According to r²SCAN, tetragonal HoVO4 (space group I41/a) has a static εr of 15.4. Measurements on HoVO4 (I41/amd) find a static permittivity of 13.3 (polycrystal, microwave dielectric measurement).
According to r²SCAN, chalcopyrite AgGaTe2 has a maximum directional lattice thermal conductivity at 300 K from the Boltzmann transport equation with r2SCAN of 1.75 W/(m K).